Computed values

Hg4Te3S in I-42m, (103) surface / r²SCAN / surface energy: 0.21 J m⁻²
pyrochlore-type Sc₂Si₂O₇, (110)-oriented surface / band alignment in G0W0 (on r2SCAN's bands) / IP (G0W0): 8.26 eV / G0W0 electron affinity: 1.49 eV / G0W0 driving force for photocatalytic hydrogen evolution at pH 7: 2.54 eV / depth of the G₀W₀ valence band maximum below the water oxidation level at pH 7: 3.00 eV / lesser of the water reduction and oxidation margins at pH 7 from G_0W_0 band edges of the most stable face: 2.54 eV
Sr3MnTi2O9 in P-3m1, (01-12) surface / r2SCAN+U (remark: with the H2O split) / energy change upon H₂O adsorption on a metal or metalloid ion: -1.33 eV / adsorption energy difference (CO minus H₂O) at a metal or metalloid cation site: 0.96 eV
K₂Zn₃O₄ in C2/c / HSE / calculated band-gap energy: 3.12 eV
MgIn₂GeN₄ in I-42m, phosphorus interstitial / r²SCAN / ΔV on adding one P atom: 20.4 Å^3 / ΔM_tot of the cell on adding one P atom: 0.93 Bohr magnetons
SrZn4Ge3 in P4/mmm / r²SCAN / bulk modulus K: 67 GPa
PbHo2Te4 in P2/m / r²SCAN / shear modulus μ: 23 GPa / modulus of elasticity: 58 GPa
Hf2Rh in I4/mmm / r²SCAN / calculated band-gap energy: 0.00 eV; vs experiment: Hf2Rh (Ti2Ni type, Fd-3m): band gap = 0 eV (a metal, no gap)
Nb₈Mn in I4/mmm / r²SCAN / net magnetization: 0.17 μ_B/atom
ZrTa₂N in P4/nmm, dilute Sn impurity / r²SCAN / solution energy of Sn: 0.34 eV / tin solution energy E_sol at saturation: 1.22 eV / Sn impurity relaxation volume Ω_rel: 2.7 Å^3
K₃Au₅In in Imma / r²SCAN / ρ_calc: 8.65 g cm⁻³ / formation energy ΔEcp relative to the most competing phases: -3 meV/atom / cohesive energy (E_coh): 2.83 eV per atom / density of states at the Fermi level: 0.28 per eV per atom
NaNbN₂ in R-3m / r²SCAN / shear modulus μ: 103 GPa / modulus of elasticity: 249 GPa
Co5Pt4 in I4/mmm / r²SCAN / bulk modulus K: 227 GPa
CrSe2 in P-3m1, (0001) surface / r²SCAN / surface energy: 0.12 J m⁻²
Cs₄InI₅ in I4 / r2SCAN+rVV10 / ΔEf: -1.49 eV per atom
FePd₄ in I4/m / r²SCAN / ΔEf: -0.12 eV per atom
wurtzite-derived Zn₃WN₄ / LDA / net magnetization: 0.00 μ_B/atom
BaZnBiAs in I4/mmm / r2SCAN+rVV10 / net magnetization: 0.00 μ_B/atom
Sc₂TeO₆ in P321 / r²SCAN / bulk modulus K: 168 GPa
AgZnGaSe₃ in Cm / DD-r2SCANH with spin-orbit coupling / DD-r2SCANH minimum direct gap minus fundamental gap: 0.02 eV
WIr₁₁ in P-3m1, (0001)-oriented surface / r²SCAN / surface energy: 2.29 J m⁻²
La₄Ti₃O₁₂ in R-3 / r2SCAN0 / calculated smallest direct gap: 5.73 eV / ρ_calc: 6.42 g cm⁻³ / formation energy ΔEcp relative to the most competing phases: 7 meV/atom; vs experiment: band gap = 3.95 eV (powder, diffuse reflectance onset)
MnCo₃Al₂ in P4/mmm, (110)-oriented surface / PET-MAD, on structures that it relaxed and DFT didn't (remark: on (110), next to Co and Mn) / MLIP activation barrier Ea for dissociation of adsorbed N₂ at MLIP-optimized geometries: 0.55 eV / N₂ dissociation TS energy from a machine-learning potential on structures it optimized: -0.529 eV
CaMnI₄ in C2/m / r2SCAN+rVV10 / interlayer slip barrier per unit area: 1.05 meV/Å^2 / sliding barrier ΔE_slide (larger value if there are two inequivalent gaps): 1.05 meV/Å^2
HfV₃O₉ in P2₁/c / r2SCAN+U / maximum on-site magnetic moment: 0.68 Bohr magnetons / spontaneous magnetization: 0.00 T / FM stabilisation energy against the most favourable competing order: -1 meV per magnetic atom
CoP₃ skutterudite, (310)-oriented surface, treated as non-magnetic / r²SCAN / surface energy: 1.70 J m⁻²
Ce₃Ag₄Sn₄ in Immm / r²SCAN / net magnetization: 0.00 μ_B/atom
BiNiO₄ in I4₁md, (112)-oriented surface / r2SCAN+U+rVV10 (remark: may be polar) / surface energy: 0.91 J m⁻²
Ac₂Ge₂Te in R-3m / r2SCAN+rVV10 / ρ_calc: 7.88 g cm⁻³ / formation energy ΔEcp relative to the most competing phases: -1 meV/atom / cohesive energy (E_coh): 4.85 eV per atom / density of states at the Fermi level: 0.37 per eV per atom
ordered Mg₀.₅Zn₀.₅Se in Pmn2₁, phosphorus at the selenium position / r2SCAN+rVV10, against HSE06's band edges / acceptor transition level relative to the valence band maximum: 1.03 eV / trap depth of the deepest defect level, relative to the nearest band edge: 1.03 eV
Gd₂HfN₃ in C2/m / r²SCAN / bulk modulus K: 196 GPa
La₂Ir₂In in C2/c, (11-1)-oriented surface / r²SCAN / surface energy: 1.01 J m⁻²